Calculated properties

B1 ZnO (uniaxial [111] strain of -1.5%) was studied in DFT (PBEsol), where its volume equals 9.7 Å³/atom. Experimentally, unstrained ZnO (P63mc) has a volume of 11.90 Å³/atom (298 K, diffraction).
MgB$_2$O$_4$ (C2/c) was studied in SevenNet-l3i5 (machine-learned potential), where its volume equals 8.1 Å³/atom.
LaKO$_2$ (R$\bar{3}$m) was studied in DFT-LDA, where its volume equals 17.7 Å³/atom. In the lab, it shows a volume of 18.49 Å³/atom (diffraction).
Ta2W2Nb (C2/m) was studied in HSE06 hybrid DFT, where its volume equals 17.0 Å³/atom.
Au$_2$SiSb (R$\bar{3}$m) was studied in PET-OMAD-S (machine-learned potential), where its volume equals 19.6 Å³/atom.
δ′-NbN (P6$_3$/mmc) (uniaxial [1$\bar{1}$00] strain of -0.75%) was studied in HSE06 hybrid DFT, where its volume equals 10.4 Å³/atom. As measured, unstrained NbN (P63/mmc) has a volume of 10.55 Å³/atom (diffraction).
GePTe$_3$ (R$\bar{3}$) was studied in DFT-LDA, where its volume equals 26.7 Å³/atom.
Zn$_3$Pt$_2$Sc (P6/mmm) was studied in r2SCAN meta-GGA, where its volume equals 16.1 Å³/atom.
Cl (P21/c) (at 4.5 GPa) was studied in rVV10, where its volume equals 21.6 Å³/atom. Experiment gives Cl (Cmce) at ambient pressure a volume of 27.53 Å³/atom (22 K, diffraction).
chalcopyrite InAgTe$_2$ was studied in HSE06 hybrid DFT, where its volume equals 34.2 Å³/atom. Measurements on it find a volume of 33.02 Å³/atom (diffraction).
Sn$_3$RhLa (I4mm) was studied in DFT (PBEsol), where its volume equals 24.5 Å³/atom.
CoNb$_2$ (I4/mcm) (-1.5% (110) biaxial strain) was studied in r2SCAN meta-GGA, where its volume equals 15.2 Å³/atom.
Ta$_6$TeS$_3$ (Amm2) was studied in vdW-DF3-opt2, where its volume equals 19.0 Å³/atom.
Cu2HgSiSeS2Te (Cm) (-1.5% uniaxial strain along [100]) was studied in HSE06 hybrid DFT, where its volume equals 22.3 Å³/atom.
Within DFT-LDA, Bi2Pd (I4/mmm) is found to have a volume of 23.5 Å³/atom. Experimentally, it has a volume of 24.46 Å³/atom (diffraction).
Within r2SCAN meta-GGA, Al$_2$InFe$_3$ (P4/mmm) (remark: doubtful) is found to have a volume of 13.7 Å³/atom.
Within optB88-vdW, WHfB$_2$ (Amm2) is found to have a volume of 11.5 Å³/atom.
Sc$_4$SbGaN$_2$ (P$\bar{6}$m2) was studied in PET-OMat-S (machine-learned potential), where its volume equals 16.5 Å³/atom.
MoReB$_2$ (Amm2) was studied in DFT (PBEsol), where its volume equals 10.0 Å³/atom.
In$_5$As$_4$Sb (I$\bar{4}$m2) (uniaxial [001] strain of +0.8%) was studied in PET-OMAD-S+D3(BJ) (machine-learned potential), where its volume equals 28.6 Å³/atom.
Within DFT (PBEsol), AlZn$_2$PN$_4$ (I$\bar{4}$) is found to have a volume of 10.3 Å³/atom.
TiAl3-type InPd$_3$ (I4/mmm) (-1% (110) biaxial strain) was studied in DFT-LDA, where its volume equals 15.2 Å³/atom.
CuNiIrBa (R3m) (-0.8% (0001) biaxial strain) was studied in HSE06 hybrid DFT, where its volume equals 20.6 Å³/atom.
Sn$_2$Zr$_3$HfN$_2$ (P3m1) was studied in mBEEF, where its volume equals 16.8 Å³/atom.
In$_4$TiSc$_3$ (I4/mmm) was studied in DFT (PBEsol), where its volume equals 20.8 Å³/atom.
MgO (P4$_2$/mnm) was studied in DFT (PBEsol), where its volume equals 12.4 Å³/atom. Experimentally, MgO (Fm-3m) has a volume of 9.35 Å³/atom (300 K, diffraction).
Si (P2$_1$/m) was studied in Tersoff (force field), where its volume equals 20.8 Å³/atom. As measured, Si (Fd-3m) has a volume of 20.02 Å³/atom (298 K, diffraction).
Within r²SCAN0, Ti$_2$CaO$_5$ (C2) is found to have a volume of 11.7 Å³/atom.
Within r2SCAN meta-GGA, TaV5 (Cmmm) is found to have a volume of 14.1 Å³/atom.
Ca2AuGa (Fm-3m) was studied in SCAN, where its volume equals 23.3 Å³/atom.
Within PET-OMAD-S+D3(BJ) (machine-learned potential), NbLaO$_4$ (I4$_1$/amd) is found to have a volume of 16.4 Å³/atom. Experimentally, NbLaO4 (C2/c) has a volume of 13.85 Å³/atom (diffraction).
Within r²SCAN+D3(BJ)-ATM, K2NaBi (P63/mmc) is found to have a volume of 38.5 Å³/atom.